rhombohedral AgNiPCl [R3m] by DFT-PBEsol -> cell volume per atom 16.3 Å³/atom
rhombohedral Ge3Si3N8 [R3], +2.4% isotropic strain within the (10-10) plane by MACE-MPA-0 (machine-learned potential) -> cell volume per atom 11.1 Å³/atom
rhombohedral Ba2OS [R-3m], +1% isotropic strain within the (0001) plane by DFT-PBEsol -> cell volume per atom 25.9 Å³/atom
orthorhombic LaTaO4 [Cmc21], +2.4% isotropic strain within the (001) plane by WC -> cell volume per atom 13.8 Å³/atom; vs expt.: unstrained LaTaO4 (Cmc21): volume 13.72 Å³/atom (diffraction)
rhombohedral Y3GaAl4O12 [R3] by SevenNet-l3i5 (machine-learned potential) -> cell volume per atom 10.3 Å³/atom
GeSe2 [I-42d] by DFT-PBEsol -> cell volume per atom 26.6 Å³/atom
hexagonal HfVN2 [P-6m2] by DFT-PBEsol -> cell volume per atom 9.9 Å³/atom
cubic K2TaPO6 [Fm-3m] by PET-OMAD-S (machine-learned potential) -> cell volume per atom 10.5 Å³/atom
ilmenite-type MgSnO3, under uniaxial strain of -0.75% in the [0001] direction by DFT-PBEsol -> cell volume per atom 11.3 Å³/atom
Ga5As2Sb3 [R3m], +3% uniaxial strain along [0001] by DFT-PBE -> cell volume per atom 28.0 Å³/atom
rhombohedral Zn2PBr [R3m] by vdW-DF-cx -> cell volume per atom 23.9 Å³/atom
triclinic Ag3VO4 [P-1], +1% isotropic strain within the (001) plane by DFT-PBEsol (remark: doubtful: it relaxed to a cell whose proportions differ from the given one's by over 8%) -> cell volume per atom 14.1 Å³/atom; vs expt.: unstrained Ag3VO4 (C2/c): volume 14.55 Å³/atom (153 K, diffraction)
Li2SrSnS4 [I-42m], -1.2% uniaxial strain along [100] by PBE+D3(BJ) -> cell volume per atom 21.8 Å³/atom; vs expt.: unstrained Li2SrSnS4 (I-42m): volume 21.94 Å³/atom (296 K, diffraction)
trigonal LaScO3 [P3m1] by DFT-PBEsol -> cell volume per atom 13.5 Å³/atom; vs expt.: LaScO3 (Pnma): volume 13.31 Å³/atom (diffraction)
spinel MgGa2O4 [Fd-3m] by revPBE -> cell volume per atom 11.2 Å³/atom
cubic Mn3Ge [Pm-3m] by DFT-PBEsol -> cell volume per atom 11.7 Å³/atom
orthorhombic CrW3C2N2 [Fmm2], +2.4% isotropic strain within the (001) plane by SevenNet-0 (machine-learned potential) -> cell volume per atom 10.3 Å³/atom
monoclinic Cr2PtP [C2] by DFT-PBE -> cell volume per atom 13.1 Å³/atom
orthorhombic HfZr2TiO8 [Pmm2], 3 GPa by DFT (LDA) -> cell volume per atom 10.1 Å³/atom
cubic Ca3ZnS4 [Pm-3m] by SevenNet-0 (machine-learned potential) -> cell volume per atom 21.9 Å³/atom
orthorhombic WMoIr2O8 [Pmmm] by MACE-MPA-0 (machine-learned potential) (remark: doubtful: it relaxed to a cell whose proportions differ from the given one's by over 8%) -> cell volume per atom 11.7 Å³/atom
wurtzite AlSb [P63mc], at 0.5 GPa by DFT-PBE -> cell volume per atom 29.8 Å³/atom; vs expt.: AlSb (F-43m) at ambient pressure: volume 28.86 Å³/atom (diffraction)
orthorhombic KCoHfF7 [Cmcm] by PBE+U -> cell volume per atom 14.5 Å³/atom
orthorhombic Al2B2N3P [Pmm2] by rev-vdW-DF2 -> cell volume per atom 12.5 Å³/atom